Calculated properties

CoF2 (space group P42/mnm), +1.6% biaxial strain in the (001) plane
functional: PW91
mean atomic volume: 12.2 Å3/atom
measured: unstrained CoF2 (P42/mnm): volume 11.68 Å³/atom (diffraction)

C15 Al2Sc, +0.75% uniaxial strain along [111]
functional: GGA-PBEsol
mean atomic volume: 17.8 Å3/atom

PbAg2PBr (space group No. 65)
functional: SCAN
mean atomic volume: 24.9 Å3/atom

γ′-Co3Ta
functional: GGA-PBE
mean atomic volume: 12.0 Å3/atom
measured: volume 12.36 Å³/atom (diffraction)

PbSc2CuO6 (space group No. 187)
functional: MACE-MPA-0 (machine-learned potential)
mean atomic volume: 12.8 Å3/atom

nevskite (bismuth monoselenide) (space group No. 164), -1.6% biaxial strain in the (0001) plane
functional: DFT-LDA
mean atomic volume: 27.8 Å3/atom
measured: unstrained BiSe (Fm-3m): volume 26.87 Å³/atom (diffraction)

ordered GeS0.375Se0.625 (space group No. 12), at 1 GPa
functional: GGA-PBEsol
mean atomic volume: 20.3 Å3/atom

2H delafossite copper(I) gallium oxide
functional: GGA-PBEsol
mean atomic volume: 10.9 Å3/atom
measured: CuGaO2 (R-3m): volume 11.32 Å³/atom (diffraction)

GaAlSc2O6 (space group No. 146)
functional: SevenNet-l3i5 (machine-learned potential)
mean atomic volume: 10.5 Å3/atom

NbHf3O8 (space group No. 38)
functional: SevenNet-l3i5 (machine-learned potential)
mean atomic volume: 11.3 Å3/atom

ordered Ge0.0625Si0.9375 (space group No. 38), +1.5% biaxial strain in the (010) plane
functional: Tersoff (force field)
mean atomic volume: 20.6 Å3/atom

SnSbF (space group No. 187), at 2 GPa
functional: PBE+D3(BJ)
mean atomic volume: 19.9 Å3/atom

CoPd3Ni2 (space group Amm2)
functional: GGA-PBEsol
mean atomic volume: 12.7 Å3/atom

GaAlIn6Se8 (space group No. 38)
functional: GGA-PBE
mean atomic volume: 29.4 Å3/atom

ordered Sn0.25Si0.75 (space group No. 115), -3% biaxial strain in the (001) plane
functional: GFN1-xTB (tight binding)
mean atomic volume: 23.4 Å3/atom

alpha-quartz-type aluminum orthophosphate, +0.8% biaxial strain in the (0001) plane
functional: CHGNet 0.3.0+D3(BJ) (machine-learned potential)
mean atomic volume: 13.0 Å3/atom
measured: unstrained AlPO4 (P3121): volume 12.86 Å³/atom (diffraction)

MoZrO6 (space group No. 25), -2% biaxial strain in the (100) plane
functional: PET-OMAD-S (machine-learned potential)
mean atomic volume: 14.9 Å3/atom

Pb5C4Ge (space group R3m), at 1.5 GPa
functional: GGA-PBEsol
mean atomic volume: 20.3 Å3/atom

Mo4SSe7 (space group Pm)
functional: PBE+D3(BJ)
mean atomic volume: 19.4 Å3/atom

barium titanium oxide (BaTiO3) (space group No. 38)
functional: GGA-PBE
mean atomic volume: 13.4 Å3/atom
measured: volume 12.87 Å³/atom (diffraction)

CsCl-type nickel monosilicide
functional: SevenNet-l3i5 (machine-learned potential)
mean atomic volume: 11.3 Å3/atom
measured: NiSi (Pnma): volume 12.09 Å³/atom (diffraction)

Al2GaSrSi (space group No. 164), +1% uniaxial strain along [1-100]
functional: r²SCAN
mean atomic volume: 23.3 Å3/atom

NbTa2CN2 (space group No. 6)
functional: PET-OMat-S (machine-learned potential)
mean atomic volume: 11.8 Å3/atom

Zn6S5Se (space group No. 115), +3% uniaxial strain along [110]
functional: GGA-PBEsol
mean atomic volume: 19.9 Å3/atom

In3AlN3Sb (space group Pmm2)
functional: PET-OMAD-S (machine-learned potential)
mean atomic volume: 17.8 Å3/atom

GaVCGe (space group R3m)
functional: SevenNet-l3i5 (machine-learned potential)
mean atomic volume: 15.1 Å3/atom

Al2In4N5Sb (space group No. 8)
functional: r²SCAN
mean atomic volume: 17.0 Å3/atom

B2NSb (space group P3m1)
functional: GGA-PBEsol
mean atomic volume: 11.8 Å3/atom

ordered HgSe0.5Te0.5 (space group No. 115)
functional: GGA-PBE
mean atomic volume: 33.8 Å3/atom

ordered AlAs0.5Sb0.5 (space group No. 156)
functional: r²SCAN
mean atomic volume: 26.1 Å3/atom

Al3Ga2In2P7 (space group No. 119), -1% uniaxial strain along [001]
functional: SevenNet-l3i5 (machine-learned potential)
mean atomic volume: 22.3 Å3/atom

FeMoAs2 (space group Pmn21), -3% biaxial strain in the (100) plane
functional: PET-OMat-S (machine-learned potential)
mean atomic volume: 15.1 Å3/atom